Calculated properties

* Pb$_4$Sn$_2$S$_3$Se$_3$ (space group No. 1), Ge at the Pb position (GePb) (site 4 of 4), 1/8 substitution: mBEEF computed largest E$_g$ near the Fermi energy 0.380 eV, computed E$_{gap}$ (HOMO-LUMO) 0.380 eV
* Mg$_3$V$_2$O$_8$ (space group No. 64), Ta at the vanadium position (Ta$_{\mathrm{V}}$), 1/4 substitution: AM05+U computed largest E$_g$ near the Fermi energy 3.808 eV, computed E$_{gap}$ (HOMO-LUMO) 3.808 eV [lab value: undoped Mg3V2O8 (Cmce): optical gap 3.85 eV (fundamental absorption boundary, optical absorption)]
* Mg$_2$Si$_2$PAs$_3$ (space group No. 5), Ge at the P position (GeP), 1/4 substitution: DFT-LDA computed largest E$_g$ near the Fermi energy 0.661 eV, computed E$_{gap}$ (HOMO-LUMO) 0.000 eV
* α-HgS: rVV10 computed largest E$_g$ near the Fermi energy 1.141 eV, computed E$_{gap}$ (HOMO-LUMO) 1.141 eV [lab value: band gap 2.0 eV (α (cinnabar, hexagonal))]
* LiGeSe$_2$ (space group No. 2), S at the Se position (SSe) (site 3 of 6), 1/24 substitution: HSE06 hybrid DFT computed largest E$_g$ near the Fermi energy 2.115 eV, computed E$_{gap}$ (HOMO-LUMO) 2.115 eV [lab value: undoped LiGeSe2 (P-1): band gap 2.08 eV (UV-visible-NIR diffuse reflectance)]
* Fe$_3$Al$_2$Si$_3$ (space group No. 2), Re at the Fe position (ReFe) (8-fold site), 1/18 substitution: HSE06 hybrid DFT computed largest E$_g$ near the Fermi energy 0.785 eV, computed E$_{gap}$ (HOMO-LUMO) 0.000 eV [lab value: undoped Fe3Al2Si3 (P-1): band gap 0.18 eV (polycrystal, Arrhenius plot of resistivity)]
* MgZn$_2$O$_3$ (space group No. 31): M08-SO computed largest E$_g$ near the Fermi energy 5.379 eV, computed E$_{gap}$ (HOMO-LUMO) 5.379 eV [lab value: MgZn2O3 (alloy, P63mc): band gap 3.99 eV (film, optical transmission)]
* Sn$_2$GeSi$_2$ (space group No. 2), In at the Ge position (InGe), 1/6 substitution: HSE06 hybrid DFT (remark: doubtful: the k-points may have missed a band edge, or a crossing of bands) computed largest E$_g$ near the Fermi energy 0.267 eV